As measured, unstrained SiO2 (P63/mmc) has a volume of 15.23 Å³/atom (diffraction).
Task: estimate the non-SCC DFTB (tight binding) result for β-tridymite SiO2 [P63/mmc] (-3% biaxial strain in the (11-20) plane).
Answer: volume 15.8 Å³ per atom

Task: estimate the SevenNet-0 (machine-learned potential) result for YSc4InN6 [C2/m] (+2.4% biaxial strain in the (001) plane).
Answer: volume 12.7 Å³ per atom

Task: estimate the PET-MAD-S 1.6 (machine-learned potential) result for AlGaCO [R3m] (at 20 GPa).
Answer: volume 10.6 Å³ per atom

Experimentally, unstrained BiLiO2 (Ibam) has a volume of 14.51 Å³/atom (diffraction).
Q: What does r2SCAN+D4 give for BiLiO2 [P4mm] (under biaxial strain of +3% in the (100) plane)?
A: The volume is 14.3 Å³ per atom.

Q: What does GFN1-xTB (tight binding) give for GeSi [P3m1] (under biaxial strain of -0.75% in the (0001) plane)?
A: The volume is 22.9 Å³ per atom.

Task: estimate the DFT-LDA result for GeSi2 [P3m1].
Answer: volume 20.5 Å³ per atom

Task: estimate the DFT (PBEsol) result for Cr2FeCoO6 [R3] (-0.5% biaxial strain in the (11-20) plane).
Answer: volume 9.3 Å³ per atom

When MgO3Ti (R-3) is measured, the volume is 10.25 Å³/atom (diffraction).
Q: What does WC give for cubic perovskite MgO3Ti?
A: The volume is 11.0 Å³ per atom.

Task: estimate the SevenNet-0 (machine-learned potential) result for CdScInO4 [R3m] (-1.5% uniaxial strain along [0001]).
Answer: volume 14.1 Å³ per atom

Q: What does SevenNet-l3i5 (machine-learned potential) give for LaO8TaTi2 [I-4m2]?
A: The volume is 13.4 Å³ per atom.

Q: What does PBE+U give for KMnBO3 [P63/mmc]?
A: The volume is 12.3 Å³ per atom.

Q: What does DFT (PBEsol) give for BaCaHf2O6 [Fm-3m]?
A: The volume is 13.8 Å³ per atom.